Calculated properties

r²SCAN predicts that Bi₃CoRh₄La₂ (space group P-4m2, #115) has a calculated E_gap of 0.00 eV. PBEsol+DMFT predicts that NiLaO₃ (space group Imma, #74) ((001)-plane biaxial strain: -4.5%) has a calculated E_gap of 0.00 eV. In experiments on unstrained NiLaO3 (phase not stated), the band gap is 0 eV (metallic, no gap). HSE06+D3(BJ) gives ZnAs2Te (space group R3m) a calculated E_gap of 0.90 eV. DFT-LDA gives La₅ZnS₈ (space group I-4, #82) a calculated E_gap of 0.00 eV. LDA+SOC predicts that germanium(IV) sulfide (space group I-42d, #122) (uniaxial strain ∥ [001]: +1.5%) has a calculated E_gap of 2.50 eV. In the lab, unstrained GeS2 (phase not stated) shows a band gap of 3.4 eV. B3LYP gives AlIn₂P₂As (space group Cm, #8) a calculated E_gap of 1.98 eV. HSE gives lithiotantite (Ta₃LiO₈) a calculated E_gap of 5.19 eV. TPSS predicts that Rb2KNaCu2P2 (space group Pm) has a calculated E_gap of 0.98 eV. GGA-PBEsol gives Zn₄P₆N₁₂S (space group I-43m, #217) a calculated E_gap of 4.26 eV. HSE predicts that defect chalcopyrite manganese gallium selenide (uniaxial strain ∥ [001]: -0.5%) has a calculated E_gap of 2.53 eV. In the lab, unstrained MnGa2Se4 (defective chalcopyrite, I-4) shows a band gap of 2.67 eV (single crystal, 0 K, temperature-dependent optical absorption). HSE gives Sn3Bi (space group I-42d) a calculated E_gap of 0.00 eV. OFR2 gives PtCo₂SiO₄ (space group Fmm2, #42) a calculated E_gap of 0.55 eV.